Compound & Space group & System & experiment & Theory & Result \\
\hline
nordenskiöldine (CaSnB2O6) & - & - & density 4.2 g/cm³ (nordenskiöldine) & r2SCAN & volumetric mass density 4.17 g/cm^3; E_compound − E_competing phases -20 meV/atom; cohesive energy 6.08 eV/atom \\
ThLi2N2 & P-3m1 & - & - & r2SCAN+rVV10 & largest principal effective mass of holes 0.91 m0; splitting between the top two valence bands at the VBM 1.12 eV; closest approach in energy of the next band to the lowest conduction band in the vicinity of the CBM 1.49 eV; smallest energy separation to the next band among states near the valence band maximum 0.78 eV; magnitude of the exchange splitting of the conduction band edge 0.00 eV; absolute VBM offset between spin channels 0.00 eV \\
Ni3ZnGa2 & P6/mmm & - & - & r2SCAN & electrical resistivity of a square nanowire 8 nm wide at 300 K (r2SCAN) 9.1 μΩ·cm \\
BiCl3 & Immm & - & - & DD-r2SCANH with spin-orbit coupling & calculated bandgap 2.9 eV \\
TlTe & Fm-3m & - & - & r2SCAN & magnetization M 0.0 μ_B/atom \\
AuBi2LuO4 & P4/mmm & - & - & r2SCAN, with polar phonons by Feynman's polaron & phonon-renormalised electron mass (Fröhlich polaron) 0.564 m0; large-polaron mass m_pol (holes) 0.268 m0 \\
WLiN2 & P6_3/mmc & - & - & r2SCAN & volumetric mass density 9.46 g/cm^3; E_compound − E_competing phases 108 meV/atom; cohesive energy 5.47 eV/atom; DOS at the Fermi level 0.44 per eV per atom \\
CsCN & R3m & - & - & r2SCAN+rVV10 & electron density-of-states effective mass 1.25 m0; effective electron mass mn* in the direction of lowest mass 0.69 m0; largest principal value of the conduction-band effective mass tensor 0.79 m0; energy separation to the next conduction band at the CBM 0.00 eV; m*_DOS,h 3.24 m0; smallest principal effective mass of holes 1.01 m0 \\
SnTi2C MAX phase & - & - & - & r2SCAN & bulk resistivity at room temperature 14 μΩ·cm \\
SnSeS & P21/m & temperature: 600, doping: 20 & - & r2SCAN & electron conductivity effective mass m*c (n = 10²⁰ cm⁻³, T = 600 K) 0.47 m0; complexity factor Nv*K* at an electron doping level of 10²⁰ cm⁻³ and T = 600 K 5.7; maximum n-type power factor along the best axis at 600 K (τ = 10 fs) 60.3 μW/(cm K²); conductivity effective mass at a hole concentration of 10²⁰ cm⁻³ and 600 K 0.92 m0; Fermi surface complexity factor at 600 K for a hole concentration of 10²⁰ cm⁻³ 1.3; doping-optimized p-type power factor along the most favorable axis at 600 K for a 10 fs scattering time 25.7 μW/(cm K²) \\
Ni3Rb2Se4 & Fmmm & - & - & r2SCAN & magnetization M 0.0 μ_B/atom \\
MgCaAsI & P-3m1 & temperature: 300, carriers: holes, doping: 19 & - & derived from HSE06+D3 and from r2SCAN's bands with HSE06+D3's correction to the gap (with spin-orbit coupling) & calculated band-gap energy (incl. SOC) 2.35 eV \\
Na2Li3Cu2Ge2 & P-3m1 & wavelength: 633, thickness: 10 & - & PBE, from the optical spectrum & plasma frequency of the Drude term 3.75 eV \\
TaFeP & F-43m & temperature: 300 & - & r2SCAN & max. principal κL (300 K, BTE, r2SCAN) 38.78 W m⁻¹ K⁻¹; minimum principal component of κph(300 K) from the BTE at the r²SCAN level 38.78 W m⁻¹ K⁻¹; ratio of κL in the most conductive direction to that in the least conductive at 300 K (Boltzmann transport, r²SCAN) 1.00; r2SCAN-BTE orientationally averaged lattice thermal conductivity at 300 K in the isotopically pure limit 38.93 W m⁻¹ K⁻¹; mean relative spectral width of the phonon modes at 300 K from Boltzmann transport theory at the r²SCAN level 0.3 %; off-diagonal share of the lattice thermal conductivity at 300 K from r2SCAN Boltzmann transport 0.0 % \\
O3-NaTiS2 & R-3m & - & - & PBE & maximum local magnetic moment 0.54 Bohr magnetons; volume magnetization μ0M 0.11 T; abs((N_↑ − N_↓)/(N_↑ + N_↓)) at EF 24 %; FM stabilisation energy against the most favourable competing order 1 meV per magnetic atom \\
chalcopyrite AlCuTe2 & - & - & band gap 2.06 eV, density 5.5 g/cm³ (chalcopyrite) & HSE06 & calculated min. direct gap 2.22 eV; volumetric mass density 5.19 g/cm^3; E_compound − E_competing phases -72 meV/atom \\